According to r²SCAN, a (0001) slab of alpha-quartz GeO2 (13.4 Å film) has a calculated smallest direct gap of 4.003 eV. Measurements on bulk GeO2 (hexagonal, quartz type, P3121) find a band gap of 6.6 eV.
At the PBE+D3(BJ) level, the (11-20) surface of Ga2AlPAs2 in P3m1 (5.9 Å film) (remark: doubtful: it includes the strain energy of another functional's geometry) shows a surface energy of 1.0 J/m².
At the GGA-PBE level, rock-salt AlN shows a lattice constant a of 4.076 Å. Experimentally, it has a = 4.045 Å (powder).
At the GGA-PBE level, the (001) surface of YN in Fm-3m (14.5 Å film) (remark: doubtful: it includes the strain energy of another functional's geometry) shows a surface energy of 0.9 J/m².
At the HSE06@PBE level, CdSnO3 in R32 shows a calculated band gap of 1.8 eV. When CdSnO3 (perovskite) is measured, the band gap is 3.0 eV.
According to HSE, the (100) surface of MgGeO3 in C2/m (12.4 Å film) has an ionization energy of 9.2 eV.
At the RPBE+D3 level, a (110) slab of GaLiO2 in P4/mmm, No. 123 (8.5 Å film) shows an electron affinity of 4.8 eV.
According to HSE06@PBE, a (110) slab of AlAs (6.1 Å film) has a calculated smallest direct gap of 1.242 eV. Measurements on bulk AlAs (zincblende, F-43m) find a smallest direct gap of 3.03 eV (300 K, excitonic gap, high impurity content, photoluminescence).
At the GGA-PBE level, the neutral v_Cl defect (next to 2 Ca and 2 Sn) in SnCa2PCl3 in P4/mmm, No. 123 (28-atom cell) shows a mean outward shift of the defect site's first shell of neighbours of -0.329 Å and a largest shift of a host atom of 0.768 Å.
At the r²SCAN level, SiO2 in C2221, No. 20 shows a lattice constant a of 4.942 Å, a lattice constant b of 8.843 Å, a lattice constant c of 8.208 Å, a density of 2.225 g/cm³, a mean distance to the nearest neighbour of 1.607 Å and a shortest distance between two atoms of 1.602 Å. When it is measured, a = 5.034, b = 8.755, c = 8.212 Å (diffraction, on the paper's own axes) and the density is 2.26 g/cm³ (α-tridymite).
At the MS2 level, the (010) surface of Ga2AlP3 in Imm2 (11.7 Å film) (remark: doubtful: it includes the strain energy of another functional's geometry) shows a surface energy of 0.9 J/m².
According to GGA-PBEsol, AlGaIn2O6 in R3 has a density of 6.612 g/cm³, a mean distance to the nearest neighbour of 1.956 Å, a lattice constant a of 5.202 Å, a lattice constant c of 13.58 Å, a mean distance from Al to its 6 nearest neighbours of 1.943 Å and a mean distance from Ga to its 6 nearest neighbours of 2.020 Å.
According to SevenNet-l3i5 (machine-learned potential), a (010) slab of β-WP2 (5.5 Å film) has a surface energy of 0.6 J/m².
According to LDA+U, the (111) surface of Cu2O in Pn-3m (9.8 Å film) has a calculated smallest direct gap of 0.838 eV. In experiments on bulk Cu2O (Pn-3m), the band gap is 2.2 eV (direct).
According to r2SCANh, the Hg_Ga defect in ordered Ga0.5Al0.5BN2 in P3m1, No. 156 (1 in 4) has a calculated gap between filled and empty levels of 0.000 eV.
According to revPBE, a (111) slab of Au (11.8 Å film) has a work function of 4.9 eV. In the lab, the (111) surface of Au (Fm-3m) shows a work function of 5.3 eV (single crystal, (111) face).
At the MACE-MPA-0 (machine-learned potential) level, ZrHfMgO5 in Amm2, No. 38 shows a bulk modulus of 129 GPa.
According to GGA-PBEsol, the (10-10) surface of hexagonal diamond Si in P63/mmc (13.3 Å film, hydrogen-capped) has an electron affinity of 3.9 eV.
According to HSEsol, NaV3O8 in P21/m has a calculated widest gap near the Fermi level of 2.895 eV and a calculated gap between filled and empty levels of 2.895 eV.
At the GGA-PBE level, a neutral Sb vacancy in In2AsSb in P-4m2 (32-atom cell) (remark: doubtful) shows a net spin moment of the cell of 0.351 μB and a largest spin moment on one atom of 0.015 μB.
According to GGA-PBE, SnPbSi3Ge5 in Cm has a calculated band gap of 0.0 eV.
According to MACE-MPA-0 (machine-learned potential), a (010) slab of ordered Sn0.5Ge0.5O2 in P21/c, No. 14 (7.0 Å film) has a surface energy of 1.0 J/m².
According to r²SCAN, HfZr2TiO8 in I-4 has a lattice constant a of 5.027 Å and a lattice constant c of 10.44 Å.
At the GGA-PBEsol level, A15 Ta3Sb shows a density of states within about 0.4 eV of the Fermi level of 0.457 states/eV per atom.